Calculated properties

Compound; Symmetry; System; Functional; Remark; Result; expt.
monoclinic Sr2LuAsO6; C2/m, monoclinic; -; r2SCAN meta-GGA; doubtful; hole effective mass (harmonic mean over directions) 2.152 m_0; -
tetragonal La6MnZnN2; I4/mmm, tetragonal; -; r2SCAN meta-GGA; doubtful; atomic volume 25.1 A^3/atom; -
trigonal La3Tl2Ga; P-3m1, trigonal; -; DFT (PBEsol); -; enthalpy of formation -0.47 eV atom⁻¹; -
Ba2Ag2Cd2S5; C2/m; -; HSE06 hybrid DFT; -; highest Gamma-point phonon wavenumber of the calculated cell 301.9 cm^-1; -
cubic Re3Ga; Fm-3m, cubic; -; DFT (PBEsol); -; "Poisson's ratio from the Hill-averaged bulk and shear moduli 0.393; aggregate compressional wave velocity V_P 4.829 km s⁻¹; isotropic aggregate V_S 2.025 km s⁻¹; Debye characteristic temperature from elastic data 280.1 K"; -
orthorhombic LiAsCO; Cmcm, orthorhombic; -; r²SCAN+D3(BJ); -; "softest optical mode frequency at q = 0 (negative if unstable) 75.42 cm^-1; mean electronic dielectric constant ε_∞ 3.872; n_avg (long-wavelength limit, mean over directions) 1.968"; -
MgBe2P2; P-3m1; -; r2SCAN meta-GGA; -; bulk modulus K 94 GPa; -
tetragonal SrPdCuGe2; I-4m2, tetragonal; P = 8 GPa; SG4; -; electronic DOS in a window of about ±0.2 eV centered on the Fermi energy 0.462 states/eV per atom; -
trigonal Ti4Si2CN; P-3m1, trigonal; -; r2SCAN meta-GGA; -; softest optical mode frequency at q = 0 (negative if unstable) 122.8 cm^-1; -
CdCrF6; R-3; -; r2SCAN meta-GGA; -; "calculated density 4.341 g/cm³; mean nearest-neighbour distance 1.876 angstrom; unit cell dimension a 5.118 angstrom; lattice parameter c 14.08 angstrom; ⟨d_NN⟩ (Cd site, 6-fold coordination) 2.229 angstrom"; a = 5.14, c = 14.075 Å (diffraction)
cubic Nb3Ru; Fm-3m, cubic; -; r2SCAN meta-GGA; -; "calculated density 9.486 g/cm³; mean nearest-neighbour distance 2.785 angstrom; unit cell dimension a 6.431 angstrom; smallest separation between any ruthenium atom and another atom 2.785 angstrom"; -
rhombohedral Sr3Sc4O9; R-3m, rhombohedral; -; rigid-ion Morse (force field); -; "shear modulus (VRH average) 67.34 GPa; VRH Young's modulus 172.4 GPa; elastic modulus C11 228.0 GPa; elastic modulus C12 83.24 GPa; elastic modulus C13 69.89 GPa; elastic modulus C33 275.4 GPa"; -
PtPdNi4; F-43m; on the lattice of MnPdNi4; DFT (PBEsol); -; softest optical mode frequency at q = 0 (negative if unstable) 33.95 cm^-1; -
orthorhombic WIn2AsO8; Cmmm, orthorhombic; -; PET-MAD-S 1.6 (machine-learned potential); without LO-TO splitting; highest phonon wavenumber at q = 0 (without LO–TO splitting) 820 cm^-1; -
rhombohedral SrPbF6; R-3, rhombohedral; [1-100]–[11-20] shear strain: +6.75%; r2SCAN meta-GGA; doubtful: two programs disagree under PBEsol; shear component of the stress tensor 0.512 GPa; -
Sr2CaSbBrCl2; P4/mmm; -; HISS; doubtful: it includes the strain energy of another functional's geometry; E_mix (ref. Sr2CaSbBr3 and Sr2CaSbCl3, both P4/mmm) 0.248 meV per atom; -
hexagonal Hf2CAs; P63/mmc, hexagonal; -; HSE06 hybrid DFT; -; atomic volume 15.8 A^3/atom; -
trigonal ZnSbP; P3m1, trigonal; fixed HgSbP cell; optB88-vdW; -; electronic DOS in a window of about ±0.2 eV centered on the Fermi energy 0.093 states/eV per atom; -
tetragonal Cs2ZnCl4; I4/mmm, tetragonal; -; BEEF-vdW; -; "elastic modulus C33 30.96 GPa; elastic modulus C44 3.69 GPa; Poisson's ratio from the Hill-averaged bulk and shear moduli 0.309; aggregate compressional wave velocity V_P 2.600 km s⁻¹; isotropic aggregate V_S 1.366 km s⁻¹; Debye characteristic temperature from elastic data 141.2 K"; -
tetragonal CaZrSb; P4/nmm, tetragonal; -; PET-OMAD-S (machine-learned potential); -; softest optical mode frequency at q = 0 (negative if unstable) 88.12 cm^-1; -
rhombohedral BaB2SnO6; R-3, rhombohedral; -1.5% equibiaxial strain in (0001); r2SCAN meta-GGA; -; atomic volume 12.8 A^3/atom; -
Nb4Ru; I4/m; -; DFT (PBEsol); -; atomic volume 16.6 A^3/atom; -
rhombohedral Hf2CS; R3m, rhombohedral; -; SevenNet-l3i5 (machine-learned potential); -; bulk modulus K 182 GPa; -
rhombohedral Cu2SnSb; R3m, rhombohedral; fixed Au2SnSb cell; HSE06 hybrid DFT; -; calculated band gap 0.00 eV; -
rhombohedral LuCoH6; R-3m, rhombohedral; +2.25% equibiaxial strain in (0001); r2SCAN meta-GGA; -; atomic volume 7.2 A^3/atom; -
tetragonal Mg3RhAg2; P4/mmm, tetragonal; -; r2SCAN meta-GGA; -; "electronic DOS in a window of about ±0.2 eV centered on the Fermi energy 0.278 states/eV per atom; shear modulus (VRH average) 42.94 GPa; VRH Young's modulus 110.0 GPa; elastic modulus C11 137.0 GPa; elastic modulus C12 58.37 GPa; elastic modulus C13 67.88 GPa"; -
tetragonal Au2ZnSiTe4; I-4, tetragonal; -; HSE06 hybrid DFT; -; calculated band gap 0.65 eV; -
rhombohedral Cu3VSe3Te; R3m, rhombohedral; -; LDA+U; -; softest optical mode frequency at q = 0 (negative if unstable) 66.06 cm^-1; -
tetragonal CdSiP2; I-42d, tetragonal; ε = +3.6% along [110], all other strain components zero; DFT-LDA; -; "E(ε) − E(0) 11.89 meV per atom; uniaxial stress σ (positive in tension) 5.039 GPa"; -
AlB2N3; P-4m2; +1.5% biaxial strain in the (001) plane, other dimensions held; OFR2; -; "E(ε) − E(0) 6.638 meV per atom; average in-plane stress (tensile positive) 9.907 GPa"; -
tetragonal MgLaAuGe2; I-4m2, tetragonal; -; r2SCAN meta-GGA; -; "electronic DOS in a window of about ±0.2 eV centered on the Fermi energy 0.473 states/eV per atom; Drude plasma energy ħω_p averaged over directions 3.527 eV; intraband plasma frequency ω_p (E ∥ ab) 3.113 eV; direction-averaged ρλ 18.13 10⁻¹⁶ Ω m²; bulk resistivity × MFP, basal plane 25.27 10⁻¹⁶ Ω m²; ρλ product along [001] 11.58 10⁻¹⁶ Ω m²"; -
Mo2Co3Ni; P-6m2; -; r2SCAN meta-GGA; -; net spin moment 0.80 Bohr magnetons per atom; -